Calculations on HfCu2Si2 (I4/mmm) with r2SCAN meta-GGA yield a volume of 14.0 Å³/atom.
Calculations on HfIrSn4 (P4/nbm, no. 125) with DFT (PBEsol) yield a density of 10.88 g/cm³ and a states at Fermi level of 0.61 per eV per atom.
With r2SCAN+rVV10, we obtain for Pt3In5Bi (P3m1, no. 156) a density of 11.31 g/cm³, an energy above competing phases of 23 meV/atom, a cohesive energy of 4.31 eV/atom and a states at Fermi level of 0.35 per eV per atom.
With r2SCAN, of the electrons alone, we obtain for elpasolite Cs2KBiCl6 a birefringence of 0.000 and a refractive index of 1.662.
Calculations on Rb2BaCeO4 (C2/m, no. 12) (temperature: 300) with Boltzmann equation in PET-OMat, on a structure that the potential relaxed and DFT didn't yield a mean lattice thermal conductivity at 300 K by the Boltzmann equation in a learned potential of 2.11 W/(m K), a lattice thermal conductivity in its best direction at 300 K by the Boltzmann equation in a learned potential of 2.60 W/(m K), a lattice thermal conductivity in its worst direction at 300 K by the Boltzmann equation in a learned potential of 1.49 W/(m K), a ratio of the best direction's lattice thermal conductivity to the worst's at 300 K by the Boltzmann equation in a learned potential of 1.74, a mean lattice thermal conductivity with one isotope of each element at 300 K by the Boltzmann equation in a learned potential of 2.12 W/(m K) and a mean width of the phonons, as a share of their frequency, at 300 K by the Boltzmann equation in a learned potential of 5.9 %.
With r2SCAN meta-GGA, we obtain for Sc5Pt2 (C2/c, no. 15) a Fermi velocity of 1.46 10⁵ m/s.
Calculations on Ca2ZnAl3 (R-3m) with r2SCAN meta-GGA yield a volume of 20.7 Å³/atom.
With r2SCAN+D4, we obtain for SiH (Pnma, no. 62) a volume of 14.3 Å³/atom. Experimentally, SiH (P-3m1) has a volume of 17.15 Å³/atom (diffraction).